Simulation summary

| Crystal | Symmetry | Case | experimental value | Method | Volume [Å³/atom] |
|---|---|---|---|---|---|
| zinc-blende AlAs | F-43m | - | volume = 22.67 Å³/atom (diffraction) | PBEsol | 22.9 |
| BaSrTiSnO6 | P4mm | 1 + 1 superlattice | - | SevenNet-l3i5 (machine-learned potential) | 13.5 |
| Ga2AlInN2As2 | P3m1 | 2/2 superlattice | - | PET-OMat-S (machine-learned potential) | 18.3 |
| Ag2InSn | P2/c | 2/2 superlattice | - | PET-OMat-S (machine-learned potential) | 22.1 |
| CdAg | P-6m2 | 3/3 superlattice | CdAg (Pm-3m): volume = 18.46 Å³/atom (diffraction) | LDA | 17.6 |
| ZrTiSi2N4O2 | P1 | 2/2 superlattice | - | WC | 14.7 |
| ZrO2 | Pca21 | - | volume = 11.28 Å³/atom (diffraction) | PBEsol | 11.2 |
| wurtzite gallium(III) phosphide | - | - | GaP (F-43m): volume = 20.24 Å³/atom (diffraction) | GFN1-xTB (tight binding) | 22.5 |
| LaScAg2O4 | P2/c | 2/2 superlattice | - | SevenNet-0 (machine-learned potential) | 16.9 |
| PdPtTe2Se2 | P3m1 | 1/1 superlattice | - | PBEsol | 21.6 |
| Co2Cu2AlGaAs2 | P21 | 2/2 superlattice | - | PBE | 14.1 |
| ordered Sc0.5In0.5N | P3m1 | 4/4 superlattice | - | PET-OMAD-S (machine-learned potential) | 14.5 |
| TaNbCN | P-6m2 | 2/2 superlattice | - | PBEsol | 11.0 |
| KLaHfTiO6 | Pm | 1/1 superlattice | - | SevenNet-0+D3(BJ) (machine-learned potential) | 13.0 |
| AgCu2In | P4/mmm | - | - | PBE | 15.9 |
| BaAsBr | Cc | - | - | PBEsol | 33.2 |
| RuPtNi2Si2Ge2 | P1 | 2 + 2 superlattice | - | MACE-MPA-0 (machine-learned potential) | 14.2 |
| aluminum antimonide (AlSb) | F-43m | - | volume = 28.86 Å³/atom (diffraction) | PET-OMAD-S (machine-learned potential) | 29.2 |
| Zn4TeSSe2 | P3m1 | 1/1 superlattice | - | Stillinger-Weber (force field) | 23.7 |
| NiPdGeSi | Pm | 2 + 2 superlattice | - | PBE | 14.5 |
| InGaNAs | Pm | 1 + 1 superlattice | - | LAK | 19.9 |
| K2CdPbPSb | Pm | 1/1 superlattice | - | PET-OMAD-S (machine-learned potential) | 34.0 |
| Y2MnNiCo2 | Pmna | 2/2 superlattice | - | MACE-MPA-0 (machine-learned potential) | 15.8 |
| In2Al2SbAs2P | Pmm2 | 3/3 superlattice | - | PBE | 27.1 |
| Mn2Cd2AsPI2 | P3m1 | 2 + 2 superlattice | - | MACE-MPA-0 (machine-learned potential) | 25.8 |
| NbWS4 | P-6m2 | - | - | PBE+D3(BJ) | 18.0 |
| NbMoSe2S2 | P3m1 | 4/4 superlattice | - | PBE+D3(BJ) | 19.1 |
| CdHgZn2S4 | P3m1 | 2/2 superlattice | - | PBEsol | 22.0 |
| Cd2AsH | P4/mmm | - | - | MACE-MPA-0 (machine-learned potential) | 18.7 |
| TaW3 | R-3m | - | - | PBE | 16.5 |
| TiSi2C3 | P63mc | - | - | LDA | 11.1 |
| InGaAl2N4 | Pm | 1/1 superlattice | - | MACE-MPA-0 (machine-learned potential) | 12.1 |